| Crystal | Space group | Case | Method | Computed band gap [eV] | experiment |
|---|---|---|---|---|---|
| titanium orthosilicate | Cmmm | (001) biaxial strain, ε = +0.8% | GW (G0W0 from LDA) | 2.78 | - |
| ordered AlSe0.75S0.25 | P3m1 | - | GW (G0W0 from PBE) | 2.00 | - |
| Bi2Cd2Te5 | P-3m1 | fixed Pb2Bi2Te5 cell | HSE06 | 0.18 | - |
| cubic BaTiO3 | Pm-3m | +3% uniaxial strain along [001] | PBEsol | 1.66 | unstrained BaTiO3 (Pm-3m): band gap 3.41 eV (thermal gap from high-temperature equilibrium conductivity (above 600 C), conductivity minimum vs PO2) |
| ordered Hf0.5Zr0.5S2 | P2/m | (100) biaxial strain, ε = -2% | r2SCAN+rVV10 | 0.90 | - |
| In2Sc5N7 | Immm | - | PBEsol | 0.84 | - |
| stishovite (silica) | P42/mnm | - | PBE0 | 7.96 | optical gap 8.75 eV (single crystal, 290 K, optical absorption threshold) |
| Al2NP | P3m1 | P = 20 GPa | PBE0 | 1.03 | - |
| Ba2ZrTiO6 | P4/mmm | +1.6% uniaxial strain along [001] | LDA | 2.13 | unstrained Ba2ZrTiO6 (alloy, Pm-3m): band gap 3.3 eV (diffuse reflectance) |
| phosphorus trioxide | - | nanosheet | HSE06 | 5.41 | - |
| Ba2LaTaO6 | Pmm2 | at 2 GPa | HSE06@PBE | 4.52 | - |
| PtPdGeSi | Pm | ε_biax = +1.5% in the (001) plane, all other strains zero | PBEsol | 0.00 | - |
| In2Sc2YN5 | I4/mmm | - | HSE06 | 1.68 | - |
| SrGa2Sn | P4/mmm | at 0.5 GPa | r2SCAN | 0.00 | - |
| InAl2As2Sb | Imm2 | - | PBEsol | 0.58 | - |
| Pb3ZrTi2O9 | P4mm | -2% biaxial strain in the (001) plane | PBEsol | 1.60 | - |